crystal	space group	case	theory	mean atomic volume [A^3/atom]	measured
Zn$_2$MgO$_3$	Cm, #8	ε_[100] = +0.8%, uniaxial	rigid-ion Morse (force field)	11.8	-
fcc copper	-	-	GFN1-xTB (tight binding)	14.0	volume 11.60 Å³/atom (diffraction)